Task: estimate the HSE06 result for Ga2Sc3N5 in I4/mmm, no. 139.
Answer: volumetric mass density 5.348 g/cm3, avg. NN distance r_NN 2.158 Å, a-axis length 3.122 Å, cell parameter along the c axis 21.94 Å and average distance from the Sc site to its 6 nearest neighbors 2.209 Å

Task: estimate the r²SCAN result for TiIr2B4 in Immm, no. 71 (with the lattice vectors of TiCo2B4).
Answer: avg. NN distance r_NN 1.895 Å and average distance from the Ir site to its 7 nearest neighbors 2.160 Å

Q: What does PET-OMat-S (machine-learned potential) give for MgNbRuAl in F-43m, no. 216?
A: The aggregate compressional wave velocity V_P is 6.083 km/s, the shear sound speed (polycrystalline) is 3.211 km/s and the θ_D from elastic constants is 425.7 K.

Task: estimate the HSE06 result for Ni3CuAl2 in P3m1, no. 156.
Answer: ΔE_f -0.16 eV per atom

Task: estimate the HLE16 result for TeAsI in P2_1/m, no. 11 ((100) in-plane biaxial strain of -1.2%) (remark: doubtful).
Answer: orientationally averaged effective hole mass (harmonic average) 1.301 m_0

Task: estimate the MACE-MPA-0+D3(BJ) (machine-learned potential) result for Pb2Zn2S3Se in R3m.
Answer: volume per atom 21.1 Å³/atom

Task: estimate the HSE06+D3 result for C6H4N2O in P2_1/c, no. 14.
Answer: volume per atom 10.4 Å³/atom
In the lab, it shows a volume of 10.66 Å³/atom (295 K, diffraction).

Task: estimate the MS-PBEl result for dibarium ferrite in P4/mmm, no. 123 (ferromagnetic alignment).
Answer: largest on-site spin moment 3.513 Bohr magnetons
As measured, BaFeO2.5 (monoclinic vacancy-ordered perovskite, P21/c) has an ordered moment of 3.8 μB (for Fe, 300 K, neutron powder diffraction).

Q: What does r²SCAN give for Co5Ge in P-3m1, no. 164 (P = 10 GPa)?
A: The volume per atom is 10.8 Å³/atom.

Task: estimate the PBEsol result for IrSe2 in P42/mnm.
Answer: ΔE_f -0.07 eV per atom

Task: estimate the PET-OMat-S (machine-learned potential) result for Cs3K2AuSb2 in R-3m, no. 166.
Answer: G_VRH 7.22 GPa, E_VRH 18.50 GPa, elastic modulus C11 26.98 GPa, elastic modulus C12 10.60 GPa, elastic modulus C13 5.22 GPa and elastic modulus C33 31.18 GPa

Q: What does r²SCAN give for B19 WIr (-1.2% uniaxial strain parallel to [001])?
A: The a-axis length is 4.468 Å, the lattice parameter b is 2.775 Å, the cell parameter along the c axis is 4.769 Å, the volumetric mass density is 21.12 g/cm3, the avg. NN distance r_NN is 2.725 Å and the shortest Ir nearest-neighbour distance is 2.725 Å.
In experiments on WIr (Pmma), a = 4.452, b = 2.76, c = 4.811 Å (on the paper's own axes).